crystal & symmetry & case & method & remark & net magnetization [μB/atom] & experiment \\
\hline
GdScO$_{3}$ & Pnma, no. 62 & -3% strain along the [001] axis, no transverse cell relaxation & BEEF-vdW & - & 1.40 & - \\
YCrF$_{6}$ & R$\bar{3}$, no. 148 & (0001) biaxial strain, ε = -3% & WC & - & 0.38 & - \\
K$_{3}$MgCoBiO$_{6}$ & C2, no. 5 & - & LDA & - & 0.25 & - \\
Cs$_{2}$MoOBr$_{5}$ & I4mm, no. 107 & - & mBEEF & - & 0.11 & - \\
ScSbNi$_{2}$O$_{6}$ & R3, no. 146 & - & GGA-PBEsol & not the ground state & 0.40 & - \\
ErPdSb & F-43m & - & HSE03 & - & 1.00 & - \\
Cu$_{2}$CdVS$_{2}$Se$_{2}$ & Fmm2, no. 42 & - & LDA & - & 0.12 & - \\
Ta$_{2}$Fe$_{3}$Mn & R$\bar{3}$m, no. 166 & - & HSE & - & 1.51 & - \\
CoMo$_{3}$ & Immm, no. 71 & uniaxial [001] strain of +1% & r2SCAN+rVV10 & - & 0.54 & - \\
MgCoGa & I4mm, no. 107 & lattice fixed to that of MgRuGa & HSE & - & 0.53 & - \\
rutile MoO$_{2}$ & - & +2.4% shear, axes [110] and [001] & GGA-PBEsol & - & 0.62 & - \\
Fe$_{2}$Ni & C2/m, no. 12 & - & GGA-PBEsol & - & 1.98 & - \\
SrNi & P6$_{3}$/mmc, no. 194 & lattice fixed to that of BaNi & HSE03 & - & 0.25 & - \\
Fe$_{2}$O$_{3}$ & R$\bar{3}$c, no. 167 & - & LDA & - & 0.40 & saturation moment per atom 0.002 μB (α (hematite), in a saturating field, along perpendicular to [111], weak ferromagnetic moment of canted antiferromagnet) \\
HfMnRu2 & P4/mmm & on the lattice of NbMnRu2 & AM05 & - & 0.83 & - \\
L12 CrPt$_{3}$ & - & - & optB88-vdW & - & 0.70 & saturation moment per atom 0.545 μB (Cu3Au type, 0 K, ordered state) \\
Ir$_{3}$Ni & R$\bar{3}$m, no. 166 & - & HSE & - & 0.26 & - \\
TiCo$_{2}$Sn & Fm$\bar{3}$m, no. 225 & lattice fixed to that of HfCo$_{2}$Sn & GGA-PBEsol & - & 0.50 & unstrained TiCo2Sn (Fm-3m): saturation moment per atom 0.49 μB \\
CuCrO$_{2}$ & Cmcm, no. 63 & under 6 GPa pressure & HSE & - & 0.00 & - \\
W3Fe5 & P4/mmm & at 3 GPa & GGA-PBEsol & - & 1.11 & - \\
Fe2CoPd2Ni & P4mm & - & rVV10 & - & 1.46 & - \\
PbRe$_{2}$O$_{6}$ & P$\bar{3}$1m, no. 162 & - & LDA & - & 0.16 & - \\
NiPt$_{2}$Rh & P4/mmm, no. 123 & - & r²SCAN & - & 0.45 & - \\
HfAuCoZn & F$\bar{4}$3m, no. 216 & - & HSE & not the ground state & 0.47 & - \\
CrFe$_{2}$ScN & P4/mmm, no. 123 & lattice fixed to that of MoFe$_{2}$ScN & r2SCAN+SOC & - & 0.48 & - \\
V2CrW3Pt6 & C2/m & - & HSE & not the ground state & 0.29 & - \\
B2 MnPd & Pm$\bar{3}$m, no. 221 & +3.6% shear, axes [110] and [001] & rVV10 & not the ground state & 2.19 & - \\
Cu$_{2}$NiO$_{2}$ & P$\bar{3}$m1, no. 164 & - & GGA-PBEsol & - & 0.17 & - \\
Co6CuRuAl4 & I4mm & - & LDA & - & 0.53 & - \\
LaCo$_{2}$Al & R$\bar{3}$m, no. 166 & lattice fixed to that of LaPd$_{2}$Al & r²SCAN & - & 0.81 & - \\
Na$_{2}$MnSnS$_{4}$ & I$\bar{4}$, no. 82 & (001) biaxial strain, ε = +1% & r²SCAN & - & 0.00 & - \\
FeRh2In & P4/mmm & -4.5% uniaxial strain along [100], other dimensions held & AM05 & - & 1.07 & - \\